DFT results

Nb2O2(Se2O5)(SeO3)2 [Pc] was studied in r2SCAN+rVV10, where its maximum zone-center phonon frequency without the nonanalytic correction equals 978 1/cm, its wavenumber of the most intense Raman band in the 120–400 cm⁻¹ region equals 192 1/cm, its dS/dΩ of the strongest Raman line within 120–400 cm⁻¹ equals 564.2 10⁻⁹ per cm and steradian, its area of the most intense Raman band in the 120–400 cm⁻¹ range as a percentage of the full-spectrum area equals 10 % and its total Raman dS/dΩ (non-LO modes, 120–400 cm⁻¹) equals 2228.6 10⁻⁹ per cm and steradian.
Within r2SCAN+rVV10, K2PtCl6-type K2SiH6 is found to have a maximum zone-center phonon frequency without the nonanalytic correction of 1816 1/cm, a wavenumber of the most intense Raman band in the 120–400 cm⁻¹ region of 137 1/cm, a dS/dΩ of the strongest Raman line within 120–400 cm⁻¹ of 33.6 10⁻⁹ per cm and steradian, an area of the most intense Raman band in the 120–400 cm⁻¹ range as a percentage of the full-spectrum area of 4 % and a total Raman dS/dΩ (non-LO modes, 120–400 cm⁻¹) of 33.6 10⁻⁹ per cm and steradian. Experimentally, K2SiH6 (Fm-3m) has a highest zone-centre phonon of 1739 cm⁻¹ (powder, Raman).
Within r2SCAN, YAgCr2O8 [I-4] is found to have a maximum zone-center phonon frequency without the nonanalytic correction of 907 1/cm, a fraction of the total IR intensity in the strongest line of 50 %, an IR intensity of the strongest mode of 4781 km/mol per formula unit, a total integrated infrared absorption intensity per unit volume of 66.90 km/mol per Å³ and a frequency of the most intense IR-active mode of 858 1/cm.
Within r2SCAN+rVV10, smithsonite (ZnCO3) is found to have a maximum zone-center phonon frequency without the nonanalytic correction of 1420 1/cm, a wavenumber of the most intense Raman band in the 120–400 cm⁻¹ region of 313 1/cm, a dS/dΩ of the strongest Raman line within 120–400 cm⁻¹ of 38.1 10⁻⁹ per cm and steradian, an area of the most intense Raman band in the 120–400 cm⁻¹ range as a percentage of the full-spectrum area of 28 % and a total Raman dS/dΩ (non-LO modes, 120–400 cm⁻¹) of 48.4 10⁻⁹ per cm and steradian. Measurements on it find a highest zone-centre phonon of 1408 cm⁻¹ (powder, Raman).
Within r2SCAN+U, CuInVO5 [P21/c] is found to have a maximum zone-center phonon frequency without the nonanalytic correction of 932 1/cm, a fraction of the total IR intensity in the strongest line of 11 %, an IR intensity of the strongest mode of 685 km/mol per formula unit, a total integrated infrared absorption intensity per unit volume of 64.10 km/mol per Å³ and a frequency of the most intense IR-active mode of 766 1/cm.
Within r2SCAN+U, CuMg2V2O8 [P21/c] is found to have a maximum zone-center phonon frequency without the nonanalytic correction of 933 1/cm, a fraction of the total IR intensity in the strongest line of 20 %, an IR intensity of the strongest mode of 2047 km/mol per formula unit and a total integrated infrared absorption intensity per unit volume of 72.76 km/mol per Å³.
Within r2SCAN, LuYO2(O2) [Cm] is found to have a maximum zone-center phonon frequency without the nonanalytic correction of 909 1/cm, a wavenumber of the most intense Raman band in the 120–400 cm⁻¹ region of 366 1/cm, a dS/dΩ of the strongest Raman line within 120–400 cm⁻¹ of 101.4 10⁻⁹ per cm and steradian, an area of the most intense Raman band in the 120–400 cm⁻¹ range as a percentage of the full-spectrum area of 11 % and a total Raman dS/dΩ (non-LO modes, 120–400 cm⁻¹) of 244.7 10⁻⁹ per cm and steradian.
Sr2AuGe3 [Fmmm] was studied in r2SCAN, where its maximum zone-center phonon frequency without the nonanalytic correction equals 256 1/cm and its bulk modulus under hydrostatic pressure equals 55 GPa.
ScHf3N4 [Pm-3m] was studied in r2SCAN, where its maximum zone-center phonon frequency without the nonanalytic correction equals 510 1/cm, its min. optical phonon freq. equals 150 1/cm and its frequency of Sc vibrating in phase with its periodic images equals 298 1/cm.
Within r2SCAN, BiVO4 [Pbcn] is found to have a maximum zone-center phonon frequency without the nonanalytic correction of 897 1/cm, a wavenumber of the most intense Raman band in the 120–400 cm⁻¹ region of 356 1/cm, a dS/dΩ of the strongest Raman line within 120–400 cm⁻¹ of 831.4 10⁻⁹ per cm and steradian, an area of the most intense Raman band in the 120–400 cm⁻¹ range as a percentage of the full-spectrum area of 14 % and a total Raman dS/dΩ (non-LO modes, 120–400 cm⁻¹) of 1930.8 10⁻⁹ per cm and steradian. As measured, BiVO4 (C2/c) has a highest zone-centre phonon of 820 cm⁻¹ (powder, symmetric V-O stretching, Raman-active modes only, Raman spectroscopy).
Within r2SCAN, ScTi2N2 [R-3m] is found to have a maximum zone-center phonon frequency without the nonanalytic correction of 542 1/cm, a min. optical phonon freq. of 148 1/cm and an RMS phonon frequency of 359 1/cm.
KMn(CO3)2 [P-1] was studied in r2SCAN+U, where its maximum zone-center phonon frequency without the nonanalytic correction equals 1500 1/cm, its fraction of the total IR intensity in the strongest line equals 47 %, its IR intensity of the strongest mode equals 4676 km/mol per formula unit, its total integrated infrared absorption intensity per unit volume equals 80.89 km/mol per Å³ and its frequency of the most intense IR-active mode equals 1295 1/cm.
HfCuSi2 [P4/nmm] was studied in r2SCAN, where its maximum zone-center phonon frequency without the nonanalytic correction equals 359 1/cm.
Within r2SCAN, CaPt2AlSi [P4/nmm] is found to have a maximum zone-center phonon frequency without the nonanalytic correction of 357 1/cm, a min. optical phonon freq. of 59 1/cm and a frequency of Ca vibrating in phase with its periodic images of 169.8 1/cm.
Within r2SCAN, K2MnCr2Se6 [C2/m] is found to have a maximum zone-center phonon frequency without the nonanalytic correction of 283 1/cm, a fraction of the total IR intensity in the strongest line of 42 %, an IR intensity of the strongest mode of 794 km/mol per formula unit, a total integrated infrared absorption intensity per unit volume of 6.93 km/mol per Å³ and a frequency of the most intense IR-active mode of 238 1/cm.
YRh3 [P63/mmc] was studied in r2SCAN, where its maximum zone-center phonon frequency without the nonanalytic correction equals 289 1/cm, its min. optical phonon freq. equals 34 1/cm and its frequency of Y vibrating in phase with its periodic images equals 136.4 1/cm.
Within r2SCAN, zircon ScVO4 is found to have a maximum zone-center phonon frequency without the nonanalytic correction of 938 1/cm, a dS/dΩ of the strongest Raman line within 700–1400 cm⁻¹ of 460.4 10⁻⁹ per cm and steradian, an area of the most intense Raman band in the 700–1400 cm⁻¹ range as a percentage of the full-spectrum area of 22 % and a total Raman dS/dΩ (non-LO modes, 700–1400 cm⁻¹) of 925.4 10⁻⁹ per cm and steradian. Measurements on it find a highest zone-centre phonon of 914.2 cm⁻¹ (powder, Raman).
Within r2SCAN, NiTiF6 [R-3] is found to have a maximum zone-center phonon frequency without the nonanalytic correction of 649 1/cm.
Within r2SCAN, BaAu3Zn2 [Cmcm] is found to have a maximum zone-center phonon frequency without the nonanalytic correction of 204 1/cm, a min. optical phonon freq. of 46 1/cm and a frequency of Ba vibrating in phase with its periodic images of 76.4 1/cm.
Within r2SCAN+U, orthorhombic YCrO3 is found to have a maximum zone-center phonon frequency without the nonanalytic correction of 704 1/cm, a fraction of the total IR intensity in the strongest line of 14 %, an IR intensity of the strongest mode of 661 km/mol per formula unit and a total integrated infrared absorption intensity per unit volume of 83.61 km/mol per Å³.
Within r2SCAN, Bi7O5F11 [C2] is found to have a maximum zone-center phonon frequency without the nonanalytic correction of 595 1/cm, a wavenumber of the most intense Raman band in the 120–400 cm⁻¹ region of 155 1/cm, a dS/dΩ of the strongest Raman line within 120–400 cm⁻¹ of 124.6 10⁻⁹ per cm and steradian, an area of the most intense Raman band in the 120–400 cm⁻¹ range as a percentage of the full-spectrum area of 16 % and a total Raman dS/dΩ (non-LO modes, 120–400 cm⁻¹) of 649.6 10⁻⁹ per cm and steradian. Measurements on it find a highest zone-centre phonon of 595 cm⁻¹ (Raman spectroscopy).
SrFeTeO6 [C2] was studied in r2SCAN, where its maximum zone-center phonon frequency without the nonanalytic correction equals 718 1/cm, its fraction of the total IR intensity in the strongest line equals 21 %, its IR intensity of the strongest mode equals 1465 km/mol per formula unit and its total integrated infrared absorption intensity per unit volume equals 56.13 km/mol per Å³.
Within r2SCAN+rVV10, CsSb2F7 [C2/c] is found to have a maximum zone-center phonon frequency without the nonanalytic correction of 555 1/cm, a dS/dΩ of the strongest Raman line within 120–400 cm⁻¹ of 15.1 10⁻⁹ per cm and steradian, an area of the most intense Raman band in the 120–400 cm⁻¹ range as a percentage of the full-spectrum area of 5 % and a total Raman dS/dΩ (non-LO modes, 120–400 cm⁻¹) of 77.0 10⁻⁹ per cm and steradian.
Within r2SCAN, double perovskite Sr2ScNbO6 [P21/c] is found to have a maximum zone-center phonon frequency without the nonanalytic correction of 813 1/cm, a wavenumber of the most intense Raman band in the 700–1400 cm⁻¹ region of 813 1/cm, a dS/dΩ of the strongest Raman line within 700–1400 cm⁻¹ of 114.0 10⁻⁹ per cm and steradian, an area of the most intense Raman band in the 700–1400 cm⁻¹ range as a percentage of the full-spectrum area of 31 % and a total Raman dS/dΩ (non-LO modes, 700–1400 cm⁻¹) of 114.1 10⁻⁹ per cm and steradian.